Calculated properties

## anti-Ruddlesden-Popper Ba4Sb2O, +1.5% [110] uniaxial strain
MACE-MPA-0 (machine-learned potential) results
average volume per atom: 37 Å3/atom
experiment: unstrained Ba4Sb2O (I4/mmm): volume 33.55 Å³/atom (diffraction)

## rock-salt ZrC in Fm-3m
PBE results
average volume per atom: 13 Å3/atom
experiment: volume 12.98 Å³/atom (298 K, diffraction)

## Li4Co3OF8 in Cm
PBEsol results
average volume per atom: 9 Å3/atom

## NbTa5IrPt in Pmm2, under biaxial strain of -1% in the (100) plane
PBE results
average volume per atom: 17 Å3/atom

## Ca3Sr in Pm-3m
optB88-vdW results
average volume per atom: 45 Å3/atom

## WMo2ReS8 in P-6m2, +3% [11-20] uniaxial strain
GFN1-xTB (tight binding) results
average volume per atom: 18 Å3/atom

## Hf3GeO8 in Pm-3m
MACE-MPA-0 (machine-learned potential) results
average volume per atom: 11 Å3/atom

## SrSnHf2O6 in P4/mmm, pressure: 6 GPa
PBE results
average volume per atom: 14 Å3/atom

## BiSbS3 in C2/m
LDA results
average volume per atom: 23 Å3/atom

## rutile MgF2, under biaxial strain of +1.5% in the (001) plane
PBE results
average volume per atom: 12 Å3/atom
experiment: unstrained MgF2 (P42/mnm): volume 10.73 Å³/atom (diffraction)

## Hf3Zr4Sn in Pmm2, +3% [001] uniaxial strain
PBE results
average volume per atom: 23 Å3/atom

## MnP-type NiSi in Pnma, under biaxial strain of -1.5% in the (001) plane
GFN1-xTB (tight binding) results
remark: doubtful: it relaxed to a cell whose proportions differ from the given one's by over 8%
average volume per atom: 14 Å3/atom
experiment: unstrained NiSi (Pnma): volume 12.10 Å³/atom (diffraction)

## GaSn in I-4m2
r²SCAN results
average volume per atom: 23 Å3/atom

## MnGa2Se4 in I-42m
PBE results
average volume per atom: 26 Å3/atom
experiment: MnGa2Se4 (I-4): volume 24.76 Å³/atom (diffraction)

## Ga8P7As in F-43m, +2.25% biaxial strain in the (111) plane
PET-OMat-S (machine-learned potential) results
average volume per atom: 22 Å3/atom

## LuSmIn2 in Fm-3m
PBE results
remark: not the ground state
average volume per atom: 28 Å3/atom

## ordered Ge0.3Si0.7 in Cm, +1.2% [100] uniaxial strain
Tersoff (force field) results
average volume per atom: 21 Å3/atom

## 21R-SiC in R3m, +0.75% uniaxial strain along [1-100]
PBEsol results
average volume per atom: 10 Å3/atom
experiment: unstrained SiC (P3m1): volume 10.34 Å³/atom (diffraction)

## SnGe2SiO8 in C2/m, -3% biaxial strain in the (001) plane
MACE-MPA-0 (machine-learned potential) results
average volume per atom: 10 Å3/atom

## Cu2ZnSnS4 in I-42m
MACE-MPA-0 (machine-learned potential) results
average volume per atom: 20 Å3/atom
experiment: Cu2ZnSnS4 (I-4): volume 20.02 Å³/atom (293 K, diffraction)

## YAl3N4 in Pm
PBEsol results
average volume per atom: 12 Å3/atom

## VN in P63/mmc, +0.5% biaxial strain in the (0001) plane
GFN1-xTB (tight binding) results
average volume per atom: 8 Å3/atom
experiment: unstrained VN (Fm-3m): volume 8.77 Å³/atom (diffraction)

## HgCdSeTe in R3m
PET-OMat-S (machine-learned potential) results
average volume per atom: 27 Å3/atom

## Ta2WMo2 in I4mm, +1.5% biaxial strain in the (001) plane
PBEsol results
average volume per atom: 16 Å3/atom

## Ba2PbSn3O9 in P4/mmm, +1% uniaxial strain along [100]
PBE results
average volume per atom: 14 Å3/atom

## FeHg2Ga in P42/mnm
PBE results
average volume per atom: 20 Å3/atom

## InTe in Fm-3m
r²SCAN results
average volume per atom: 30 Å3/atom
experiment: volume 29.22 Å³/atom (diffraction)

## Y2Ga2AlN5 in R-3m
PBEsol results
average volume per atom: 11 Å3/atom

## kyanite (Al2SiO5) in P-1, +2% [001] uniaxial strain
PBE results
average volume per atom: 10 Å3/atom
experiment: unstrained Al2SiO5 (P-1): volume 9.19 Å³/atom (diffraction)

## Nb in Fm-3m
rev-vdW-DF2 results
average volume per atom: 19 Å3/atom
experiment: Nb (Im-3m): volume 18.07 Å³/atom (diffraction)

## alpha-Si3N4 in P31c, -1% [11-20] uniaxial strain
GFN1-xTB (tight binding) results
average volume per atom: 11 Å3/atom
experiment: unstrained Si3N4 (P31c): volume 10.49 Å³/atom (diffraction)

## MnGaF5 in Cmcm
PBE+U results
average volume per atom: 14 Å3/atom